Simulation summary

Crystal & Space group & System & Functional & Remark & Result & observed \\
\hline
rhombohedral TeSO₆ & R-3, no. 148 & neutral S vacancy (V_S), 32-atom supercell & LDA & - & total spin magnetic moment of the cell 5.999 Bohr magnetons; largest single-site spin moment (m_max) 0.493 Bohr magnetons & - \\
LaLuO3 & P21/m & (010) surface, 7.5 Å film & PBE & doubtful: the cells may differ in a second way, such as a distortion that only some of them made, so their differences needn't come from the stated change & γ_surf 0.93 J m⁻² & - \\
trigonal ScAl₃O₆ & P-3m1, no. 164 & (10-10) facet, film 10.9 angstroms in thickness & PBE & - & electron affinity 3.06 eV & - \\
anatase TiO₂ & - & (100) facet, film 7.5 angstroms in thickness & HSEsol & - & electron affinity 4.46 eV & TiO2 (anatase, I41/amd): electron affinity 3.9 eV \\
M'-YTaO₄ & P2/c, no. 13 & (010) facet, film 10.8 angstroms in thickness & AM05 & doubtful: it includes the strain energy of another functional's geometry & γ_surf 0.69 J m⁻² & - \\
Co9S8 & I4/mmm & I substituting for S (4-fold site), 1 in 16 & LDA & doubtful: it includes the strain energy of another functional's geometry & substitutional energy 2.50 eV & - \\
cubic NaLiSiH₆ & F-43m, no. 216 & (110) facet, film 5.0 angstroms in thickness & PBE & - & electron affinity 2.74 eV & - \\
Zn2SeS & P-4m2 & - & PBEsol & - & average volume per atom 20.8 Å3/atom & - \\
trigonal ordered MoSe₀.₅Te₁.₅ & P3m1, no. 156 & As substituting for Se (As_Se), 1 out of 4 & r2SCAN+D3(BJ) & - & unit-cell edge length a 3.489 Å; unit-cell edge length c 13.60 Å; mean dopant-site bond length (CN = 3) 2.529 Å; atomic volume change ΔΩ/Ω_0 -0.857 % & - \\
chalcopyrite CuInSe₂ & I-42d, no. 122 & (110) facet, film 6.2 angstroms in thickness & PBEsol+D3(BJ) & - & electron affinity 4.43 eV & CuInSe2 (chalcopyrite, I-42d): electron affinity 4.6 eV (300 K) \\
hexagonal ordered Al₀.₅InGa₀.₅O₃ & P-6m2, no. 187 & Zn substituting for In (Zn_In), 1 out of 6 & r2SCAN & - & substitutional energy 2.73 eV & - \\
PdInSn & P3m1 & (11-20) surface, 5.1 Å film & PBE & doubtful & density of states N(E) averaged over approximately E_F ± 0.2 eV 0.639 states/eV per atom & - \\
tetragonal NbW₂Mo₂ & I4mm, no. 107 & Pb substituting for Mo (Pb_Mo) (next to 4 Nb and 4 W), x_Pb = 25% & PBE & - & density of states N(E) averaged over approximately E_F ± 0.4 eV 0.757 states/eV per atom & - \\
monoclinic ordered AlSe₀.₆₂₅S₀.₃₇₅ & Pm, no. 6 & Sn substituting for Al (Sn_Al) (site 7 of 8), 1 out of 16 & MACE-MPA-0 (machine-learned potential) & doubtful: it includes the strain energy of another functional's geometry & substitutional energy 0.91 eV & - \\
orthorhombic Si₃Ge₂Sn & Imm2, no. 44 & - & PBEsol & - & unit-cell edge length a 4.023 Å; b-axis length 4.026 Å; unit-cell edge length c 17.09 Å; crystal density 4.178 g/cm3; mean NN distance 2.431 Å; d_min (non-H atoms only) 2.387 Å & - \\
zinc-blende ZnS & F-43m & (110) surface, 5.7 Å film & PBE0@PBE & - & valence band maximum below the vacuum level 7.21 eV & ionisation energy 7.5 eV ((110) face, photoemission) \\
PtPdTe4 & P21/c & (010) surface, 10.2 Å film & LDA & - & calculated electronic band gap 0.00 eV & - \\
diamond cubic Si & Fd-3m & - & PBEsol & - & calculated electronic band gap 0.50 eV & band gap 1.1 eV (bulk) \\
cubic ordered Na₂Se₀.₇₅S₀.₂₅ & Pm-3m, no. 221 & - & PBEsol & - & average volume per atom 25.0 Å3/atom & - \\
monoclinic ZnGeN₂ & P2₁/c, no. 14 & (010) facet, film 12.7 angstroms in thickness & PBEsol & - & electron affinity 4.34 eV & - \\
hexagonal InN & - & (11-20) facet, film 7.2 angstroms in thickness & PBE & - & γ_surf 1.24 J m⁻² & - \\
c-BN & - & (110) facet, film 9.0 angstroms in thickness & HSEsol & - & calculated electronic band gap 3.66 eV & bulk BN (cubic, F-43m): band gap 6.1 eV \\
monoclinic SnGeSi₄ & Cm, no. 8 & - & WC & doubtful: it includes the strain energy of another functional's geometry & ΔH_f 0.06 eV atom⁻¹ & - \\
orthorhombic MgSn₂O₄ & Imma, no. 74 & neutral antisite Sn on the Mg sublattice (Sn_Mg), 28-atom cell, chemical potentials of the pure elements & LDA & - & formation energy E_f 3.71 eV & - \\